DFT results

compound, symmetry, system, measured, theory, mean atomic volume [Å³/atom]
AlGaIn₄N₆, Cm, -, -, PET-MAD-S 1.6 (machine-learned potential), 14
ordered Sc₀.₅Ga₀.₅N, R3̄m, -, -, DFT-r2SCAN, 10
wurtzite indium antimonide, P6₃mc, -1.5% biaxial strain in the (0001) plane, unstrained InSb (F-43m): volume = 33.98 Å³/atom (diffraction), DFT-PBEsol, 34
Cu₃S₂Se, P6̄m2, -4.5% biaxial strain in the (0001) plane, -, DFT (LDA), 16
demicheleite-(Br) (bismuth sulfobromide), -, +0.75% uniaxial strain along [010], unstrained BiSBr (Pnma): volume = 26.00 Å³/atom (diffraction), PET-OMat-S+D3(BJ) (machine-learned potential), 27
ordered TlCuCl₁.₅Br₁.₅, Cm, -, -, DFT-PBEsol, 24
Si₂CGe, P4̄m2, +2% uniaxial strain along [110], -, DFT-PBEsol, 15
CsCl-type rubidium chloride, -, -1.2% biaxial strain in the (110) plane, unstrained RbCl (Fm-3m): volume = 35.63 Å³/atom (diffraction), MACE-MPA-0 (machine-learned potential), 31